First-principles data

Calculations on In3Ga2BN6 (space group P3m1) with PET-OMAD-S (machine-learned potential) yield an average volume per atom of 12.5 Å³ per atom.
Calculations on trigonal Cd3SSe2 (space group P3m1, No. 156) with LDA yield an average volume per atom of 26.5 Å³ per atom.
Calculations on tetragonal In2Ga2Al3P7 (space group I-4m2, No. 119) with GFN1-xTB (tight binding) yield an average volume per atom of 22.9 Å³ per atom.
With r2SCAN, we obtain for HfWSi2 (space group Pmmm) (at 3 GPa) an average volume per atom of 15.4 Å³ per atom.
With rigid-ion Morse (force field), we obtain for tetragonal ordered SrZr0.5Ti0.5O3 (space group P4/mmm, No. 123) an average volume per atom of 13.2 Å³ per atom.
With PBE, we obtain for rocksalt aluminum nitride an average volume per atom of 8.4 Å³ per atom. When AlN (P63mc) is measured, the volume is 10.43 Å³/atom (diffraction).
Calculations on orthorhombic In2AlAs2Sb (space group Imm2, No. 44) (-2% axial strain in the [001] direction) with PBE+D3 yield an average volume per atom of 28.7 Å³ per atom.
Calculations on monoclinic ordered Ge0.5Sn0.5O (space group P2_1/m, No. 11) with LDA yield an average volume per atom of 15.1 Å³ per atom.
With LDA, we obtain for trigonal PtZrSe4 (space group P-3m1, No. 164) an average volume per atom of 21.4 Å³ per atom.
Calculations on trigonal Cd6S4SeTe (space group P3m1, No. 156) with LDA yield an average volume per atom of 26.3 Å³ per atom.
Calculations on rhombohedral ordered Hf0.5Zr0.5O2 (space group R-3m, No. 166) (at 6 GPa) with PBEsol yield an average volume per atom of 10.5 Å³ per atom.
Calculations on tetragonal BaAl4 (space group I4/mmm, No. 139) with PBE+D3(BJ) yield an average volume per atom of 22.9 Å³ per atom.